* NaLiV₂S₄ (P-3m1): rVV10 CBM effective mass 1.03 m0
* C28H16S2 (P21/c), at 1.5 GPa: r2SCAN+D3(BJ) lattice parameter a 12.02 Å, length of lattice vector b 4.555 Å, unit cell dimension c 16.11 Å, ρ 1.655 g/cm3, mean nearest-neighbour (NN) spacing 1.191 Å, distance from sulfur to the closest atom in its first coordination shell 1.739 Å; vs experiment: C28H16S2 (P21/c): a = 12.339, b = 4.748, c = 16.949 Å (single crystal, 113 K, single-crystal X-ray diffraction, on the paper's own axes)
* MgHf₂Pt₄Zn (R-3m), -1.2% axial strain in the [0001] direction: vdW-DF-cx calculated energy band gap 0.00 eV
* Sn6GeC5 (P3m1): TASK electronic density of states near the Fermi level (within about 0.4 eV) 0.260 states/eV per atom